{"formula": "SiZr2TiO8", "sg": "Pmm2, #25", "xc": "LDA", "volume [Å³/atom]": 10.1}
{"formula": "TaVC2", "sg": "P4/mmm, #123", "xc": "PW91", "volume [Å³/atom]": 10.3}
{"formula": "ordered W0.25Mo0.75N", "sg": "C2/m, #12", "case": "(100) biaxial strain, ε = -2.4%", "xc": "PBEsol", "volume [Å³/atom]": 9.5}
{"formula": "Fe2Pt3AuNi2", "sg": "Pmm2, #25", "xc": "EAM (force field)", "volume [Å³/atom]": 13.0}
{"formula": "In2GaPAs2", "sg": "Imm2", "xc": "PBE+D3(BJ)", "volume [Å³/atom]": 25.7}
{"formula": "ceria (CeO2)", "sg": "Fm-3m", "xc": "LAK", "volume [Å³/atom]": 13.8, "lab value": "volume 13.20 Å³/atom (diffraction)"}
{"formula": "Li2NiAlO4", "sg": "C2/m, #12", "case": "(001) biaxial strain, ε = -1.5%", "xc": "SevenNet-l3i5 (machine-learned potential)", "volume [Å³/atom]": 8.3}
{"formula": "TaMoC2", "sg": "Imm2, #44", "xc": "PBE", "volume [Å³/atom]": 10.9}
{"formula": "wurtzite CdO", "sg": "P63mc", "case": "+2% biaxial strain in the (11-20) plane", "xc": "PBE", "volume [Å³/atom]": 17.4, "lab value": "unstrained CdO (Fm-3m): volume 12.95 Å³/atom (diffraction)"}
{"formula": "ordered Hf0.4Zr0.6Se2", "sg": "C2/m, #12", "case": "ε_[010] = -0.75%, uniaxial", "xc": "PET-OMAD-S (machine-learned potential)", "volume [Å³/atom]": 21.1}
{"formula": "B2 MgAg", "case": "at a pressure of 12 GPa", "xc": "PBE", "volume [Å³/atom]": 16.2, "lab value": "MgAg (Pm-3m) at ambient pressure: volume 17.64 Å³/atom (diffraction)"}
{"formula": "Co3In4Ga3", "sg": "Im-3m, #229", "xc": "PBE", "volume [Å³/atom]": 18.2}
{"formula": "In2Ga2SSe3", "sg": "P3m1, #156", "xc": "PET-MAD-S 1.6+D3(BJ) (machine-learned potential)", "volume [Å³/atom]": 25.9}
{"formula": "Ga2NP", "sg": "P-6m2, #187", "xc": "PET-OMAD-S+D3(BJ) (machine-learned potential)", "remark": "doubtful: it relaxed to a cell whose proportions differ from the given one's by over 8%", "volume [Å³/atom]": 16.0}
{"formula": "Fe2PtPd", "sg": "P4/mmm, #123", "xc": "MACE-MPA-0 (machine-learned potential)", "volume [Å³/atom]": 14.1}
{"formula": "Mn3Co3Sn2", "sg": "Amm2, #38", "xc": "CHGNet 0.3.0 (machine-learned potential)", "volume [Å³/atom]": 13.9}
{"formula": "PtNi4Al5", "sg": "P4/mmm, #123", "xc": "rev-vdW-DF2", "volume [Å³/atom]": 12.5}
{"formula": "RbBiO3", "sg": "Pm-3m", "case": "-0.8% uniaxial strain along [110]", "xc": "PBEsol", "volume [Å³/atom]": 15.4}
{"formula": "1T-palladium ditelluride", "case": "(0001) biaxial strain, ε = +1.6%", "xc": "PBEsol", "volume [Å³/atom]": 24.2, "lab value": "unstrained PdTe2 (P-3m1): volume 23.90 Å³/atom (113 K, diffraction)"}
{"formula": "Pt2Co2SiGe3", "sg": "Pm, #6", "xc": "PBEsol", "volume [Å³/atom]": 14.1}
{"formula": "HfZrSO", "sg": "P3m1, #156", "xc": "PBEsol", "volume [Å³/atom]": 14.3}
{"formula": "Al4TeSeS2", "sg": "P3m1", "case": "P3m1 order with 25% unlike pairs", "xc": "PET-OMAD-S+D3(BJ) (machine-learned potential)", "volume [Å³/atom]": 23.1}
{"formula": "ordered Mg0.5Zn0.5Se", "sg": "P3m1, #156", "xc": "LDA", "volume [Å³/atom]": 24.2}
{"formula": "Mg2CdZn3Se6", "sg": "P3m1, #156", "case": "(11-20) biaxial strain, ε = +1%", "xc": "PBEsol", "volume [Å³/atom]": 24.8}